Task: estimate the PET-OMAD-S (machine-learned potential) result for Sr3VPO8 (R3m).
Answer: volume 13.2 Å³ per atom

When PdCu (Pm-3m) is measured, the volume is 13.34 Å³/atom (diffraction).
Q: What does DFT (r2SCAN) give for CsCl-type PdCu?
A: The volume is 13.3 Å³ per atom.

Experiment gives unstrained Si3N4 (P63/m) a volume of 10.42 Å³/atom (diffraction).
Task: estimate the DFT (PBEsol) result for β-Si3N4 (+0.5% equibiaxial strain in (0001)).
Answer: volume 10.5 Å³ per atom

Q: What does DFT (PBEsol) give for AgLaO2 (P6_3/mmc, No. 194)?
A: The volume is 15.5 Å³ per atom.

Q: What does DFT-LDA give for ordered Ca2SnSe2.5S0.5 (C2, No. 5)?
A: The volume is 24.6 Å³ per atom.

Q: What does DFT (PBEsol) give for BaLaAl2O6 (Fm-3m, No. 225)?
A: The volume is 11.2 Å³ per atom.

Q: What does DFT (r2SCAN) give for WAs2 (C2/m, No. 12) (+1.2% equibiaxial strain in (010))?
A: The volume is 17.3 Å³ per atom.

Task: estimate the DFT (r2SCAN) result for CaPtWO6 (P312).
Answer: volume 13.0 Å³ per atom